Simulation summary

w-BN, ε$_{biax}$ = -1% in the (11$\bar{2}$0) plane | r2SCAN | V/N: 5.8 Å³ per atom [experiment: unstrained BN (F-43m): volume 5.91 Å³/atom (diffraction)]
Sr2CaAl [P4mm] | PBEsol | C$_{33}$: 25.90 GPa | C$_{44}$: 14.75 GPa | ν (Hill average): 0.256 | longitudinal sound velocity v$_l$ (polycrystalline): 3.657 km s⁻¹ | v$_t$ (polycrystal): 2.094 km s⁻¹ | elastic-constant Debye temperature T$_D$: 206.6 K
TaAgPtPd [I-4m2] | HISS | calculated energy gap: 0.00 eV
PdSnSeS2 [C2/m] | rVV10 | lowest optical phonon frequency at Γ (imaginary shown as negative): 29.57 1/cm
FeGa2Si [P63/mmc], -2.4% biaxial strain in the (0001) plane | PET-OMat-S (machine-learned potential) | strain energy E$_s$: 17.11 meV atom⁻¹ | average in-plane stress (tensile positive): -8.692 GPa
CdIr2Sn2 [P-3m1] | HSE06 | C$_{33}$: 256.4 GPa | C$_{44}$: 61.45 GPa | ν (Hill average): 0.334 | longitudinal sound velocity v$_l$ (polycrystalline): 4.230 km s⁻¹ | v$_t$ (polycrystal): 2.111 km s⁻¹ | elastic-constant Debye temperature T$_D$: 263.1 K
K3NbO4 [I4/mmm] | PBEsol | crystallographic density D$_x$: 3.611 g cm⁻³ | mean nearest-neighbour distance: 2.211 Å | length of lattice vector a: 4.645 Å | cell length c: 11.69 Å | mean distance between the potassium site and the 6 closest atoms: 2.663 Å
ZnAuZr$_2$ [Pmm2] | r2SCAN | resistivity ρ at 300 K: 72.6 micro-ohm cm
Zn$_2$La$_2$PSbO$_2$ [P4mm], uniaxially strained by +3% along [100] | PBEsol | lowest optical phonon frequency at Γ (imaginary shown as negative): 58.32 1/cm
TaLaSrBaO$_6$ [R3] | LDA (remark: doubtful) | hole effective mass m$_h$* harmonically averaged over directions: 1.868 m_0
NiAg$_2$Sr$_2$O$_2$Se$_2$ [I4/mmm] | r2SCAN (remark: doubtful; without LO-TO splitting) | highest phonon wavenumber at q = 0 (without LO–TO splitting): 440 1/cm
Zn$_2$HgCdSe$_4$ [P$\bar{4}$2m], +1.5% shear deformation between [110] and [001] | MS-B86bl | calculated min. direct gap: 0.559 eV
Ti$_2$TaSiC$_4$ [P3m1], [0001] axis strained by -2.4%, remaining dimensions unchanged | HSEsol | DOS near E$_F$ (about ±0.2 eV): 0.190 states/eV per atom | strain energy E$_s$: 6.995 meV atom⁻¹ | uniaxial stress σ (positive in tension): -7.540 GPa
HgKCsO$_2$ [I4mm] | PBEsol | hole effective mass m$_h$* harmonically averaged over directions: 1.553 m_0 | Voigt–Reuss–Hill shear modulus: 9.60 GPa | Hill Young's modulus E$_H$: 25.70 GPa | C$_{11}$: 32.61 GPa | C$_{12}$: 15.29 GPa
Li$_6$Cl$_2$I$_3$Br [P1] | PBEsol+D3 (remark: doubtful: it includes the strain energy of another functional's geometry) | ΔE$_{mix}$ vs. Imm2 Li$_3$ClI$_2$ and Imm2 Li$_3$ClBr$_2$: 2.250 meV atom⁻¹
B$_4$P$_3$Sb [P3m1] | HSE12s | calculated min. direct gap: 1.937 eV
ordered MnAs$_{1.5}$P$_{2.5}$ [P1] | SevenNet-l3i5 (machine-learned potential) | Voigt–Reuss–Hill shear modulus: 38.79 GPa | Hill Young's modulus E$_H$: 103.3 GPa | Γ-point frequency of the computational cell's topmost phonon branch: 439.9 1/cm | ν (Hill average): 0.331 | longitudinal sound velocity v$_l$ (polycrystalline): 5.526 km s⁻¹ | v$_t$ (polycrystal): 2.778 km s⁻¹
MoN$_2$ [Fd$\bar{3}$m] | PBEsol (remark: without LO-TO splitting) | highest phonon wavenumber at q = 0 (without LO–TO splitting): 1166 1/cm
Mg$_5$CaSb$_4$ [P$\bar{3}$m1] | PET-MAD-S 1.6 (machine-learned potential) | V/N: 27.3 Å³ per atom
Ga$_2$AgPt$_2$ [P$\bar{3}$m1], using the Pt$_2$ZnGa$_2$ cell parameters | SCAN | DOS near E$_F$ (about ±0.2 eV): 0.308 states/eV per atom
Ti$_2$Se [P6$_3$/mmc], ε$_{biax}$ = -1.2% in the (0001) plane | HSE06 (remark: without LO-TO splitting) | highest phonon wavenumber at q = 0 (without LO–TO splitting): 351 1/cm
GaAlZn$_2$Ag$_2$S$_6$ [P1] | PBEsol (remark: doubtful) | static relative permittivity: 9.3
AlBNAs [R3m], ε$_{biax}$ = -1% in the (11$\bar{2}$0) plane | PET-OMAD-S (machine-learned potential) | V/N: 12.2 Å³ per atom
AuNiSr$_2$N [P4/mmm] | r2SCAN | V/N: 20.7 Å³ per atom
InAlNa$_4$I$_6$ [C2/m] | PBEsol (remark: doubtful: it relaxed to a cell whose proportions differ from the given one's by over 8%) | V/N: 34.5 Å³ per atom
Ga2Al2As3Sb [Cmm2] | PET-OMAD-S (machine-learned potential) | formation energy: -0.28 eV atom⁻¹
ZrNi2P2 [P-3m1] | r2SCAN | formation energy: -1.01 eV atom⁻¹
orthorhombic perovskite GaLaO$_3$, +3.6% shear deformation between [100] and [010] | PBEsol | mean nearest-neighbour distance: 2.056 Å | smallest first-neighbour distance of lanthanum: 2.390 Å | maximum first-shell bond length around lanthanum: 2.868 Å
Al$_4$V$_2$Hf [I4/mmm] | r2SCAN-L | formation energy: -0.39 eV atom⁻¹
AlKRbF$_5$ [Pmmm], +4.5% shear deformation between [010] and [100] | DD-RSH-CAM+SOC | calculated min. direct gap: 13.52 eV
ordered Hf$_3$Te$_{0.5}$Se$_{1.5}$ [Amm2], ε$_{biax}$ = +1.5% in the (001) plane | LDA | DOS near E$_F$ (about ±0.2 eV): 0.390 states/eV per atom
SnFe$_4$Y$_2$Si$_3$ [Amm2] | PET-OMat-S (machine-learned potential) | Voigt–Reuss–Hill shear modulus: 41.08 GPa | Hill Young's modulus E$_H$: 109.8 GPa | ν (Hill average): 0.336 | longitudinal sound velocity v$_l$ (polycrystalline): 5.179 km s⁻¹ | v$_t$ (polycrystal): 2.573 km s⁻¹ | elastic-constant Debye temperature T$_D$: 340.0 K